compound & space group & system & theory & result & experiment \\
\hline
Mn2Co3PtNi2 & Cmmm & - & r2SCAN & density of states within about 0.4 eV of the Fermi energy 0.699 states/eV per atom; spin polarisation near the Fermi level -50.75 %; polycrystalline shear modulus in the Voigt-Reuss-Hill approximation 68.38 GPa; E_Hill 180.5 GPa; max. atomic spin moment ms 3.695 μ_B; Poisson's ratio from the Hill-averaged bulk and shear moduli 0.320 & - \\
Ba5Sb2O2 & C2/m & - & PBEsol+D3 & E_f -1.9 eV per atom & - \\
Ga2V2O7(110) & C2/m & d_slab = 4.9 Å & SevenNet-0 (machine-learned potential) & surface formation energy 0.5 J/m² & - \\
Ru5Rh2Al7 & P2/m & Cu atom occupying a Ru lattice site (Cu_{Ru}) (site 2 of 3), 1/10 substitution & AM05 & density of states within about 0.4 eV of the Fermi energy 0.538 states/eV per atom & - \\
VNi2Al & P4/mmm & (110) surface, 9.3 Å film & HSE06 & calculated bandgap 0.0 eV & bulk VNi2Al (Heusler, Fm-3m): band gap = 0 eV (a metal, no gap) \\
Ni4MnFe3 & I4/mmm & - & LDA & net spin moment 1.3 μB/atom & - \\
ScRhSi3 & Cmmm & Pt atom occupying a Rh lattice site (Pt_{Rh}), with 10% platinum & r2SCAN & density of states within about 0.4 eV of the Fermi energy 0.386 states/eV per atom & - \\
MgScAu4Al2 & R-3m & neutral antisite Al on the Au sublattice (Al_{Au}) (next to 4 Al, 6 Au, 3 Mg and 1 Sc), 32-atom supercell & r2SCAN & density of states within about 0.4 eV of the Fermi energy 0.352 states/eV per atom & - \\
LiCl & P63/mmc & - & PBEsol & V/N 16 Å^3/atom & LiCl (Fm-3m): volume = 17.00 Å³/atom (diffraction) \\
ordered Cs0.2Rb0.8I(001) & Immm & d_slab = 13.0 Å & HSE06 & calculated Eg^dir 4.314 eV & - \\
Bi2Si3O9 & P63/m & Na atom occupying a Bi lattice site (Na_{Bi}), 1/4 substitution & r2SCAN+D4 & substitutional energy 2.6 eV & - \\
CrSnO4(100) & I-4m2 & d_slab = 5.7 Å & r2SCAN & valence band maximum below the vacuum level 5.4 eV & - \\
Ba6RhSb2 & P31m & neutral C interstitial defect (C_{i}), 27-atom supercell & PBEsol & largest displacement magnitude among host-lattice atoms 0.613 angstrom & - \\
HfFe5B2 & Immm & neutral Fe vacancy (10-fold site), 24-atom cell & PBEsol & mean radial shift ⟨Δr⟩ of the defect's first neighbours (negative if inward) -0.028 angstrom; largest displacement magnitude among host-lattice atoms 0.034 angstrom & - \\
Mn2Ga & Fmmm & - & r2SCAN & net spin moment 2.4 μB/atom & Mn2Ga (D022, I4/mmm): saturation moment per atom = 0.47 μB \\
K4Ag2SbBi & Amm2 & - & DD-r2SCANH & calculated bandgap 1.9 eV & - \\